Computed values

Crystal; Symmetry; Theory; V0 (MLIP-relaxed structure) [Å3/atom]; MLFF-predicted E_form after MLFF relaxation [eV atom⁻¹]; Machine-learned force field energy above the hull of competing phases at MLFF-optimised geometries [meV/atom]; experiment
vanadium carbide; #194; the learned potential PET-OMATPES, at its own relaxed structure and not DFT's; 9.09; -0.495; 76; VC (Fm-3m): volume 9.14 Å³/atom (diffraction), formation enthalpy -100.83 kJ/mol (298 K)
Ta2Ge; #129; the learned potential PET-MAD, at its own relaxed structure and not DFT's; 16.95; -0.281; 103; -
Mo3Ge2; #194; the learned potential PET-MAD, at its own relaxed structure and not DFT's; 15.19; 0.033; 179; -
Ru2Ge; Pnma; the learned potential PET-MAD, at its own relaxed structure and not DFT's; 13.76; -0.076; 104; -
Nb2AuSn4; P4/mbm; the learned potential PET-MAD, at its own relaxed structure and not DFT's; 21.42; -0.032; 105; -
LaO2; #12; the learned potential PET-MAD, at its own relaxed structure and not DFT's; 14.94; -3.113; 52; -
NiSi2Sb; #71; the learned potential PET-OMATPES, at its own relaxed structure and not DFT's; 19.20; 0.044; 302; -
CrGa4Ge; #182; the learned potential PET-OMATPES, at its own relaxed structure and not DFT's; 16.71; 0.109; 243; -
Pt3P2; C2/m; the learned potential PET-MAD, at its own relaxed structure and not DFT's; 16.55; -0.441; 100; -
MoIrAl3; P-3m1; the learned potential PET-MAD, at its own relaxed structure and not DFT's; 15.34; -0.574; 78; -
Zr2AgSi; #2; the learned potential PET-OMATPES, at its own relaxed structure and not DFT's; 19.04; -0.578; 45; -
ScIrB2; #59; the learned potential PET-MAD, at its own relaxed structure and not DFT's; 12.11; -0.608; 261; -
NbCuAu4As2; C2/m; the learned potential PET-MAD, at its own relaxed structure and not DFT's; 17.78; -0.087; 156; -
InGe; P21/m; the learned potential PET-MAD, at its own relaxed structure and not DFT's; 25.07; 0.020; 20; -
B6Sb; P-3m1; the learned potential PET-MAD, at its own relaxed structure and not DFT's; 12.00; 0.130; 157; -
Mn2Ge; #129; the learned potential PET-OMATPES, at its own relaxed structure and not DFT's; 15.16; -0.268; 0.0; -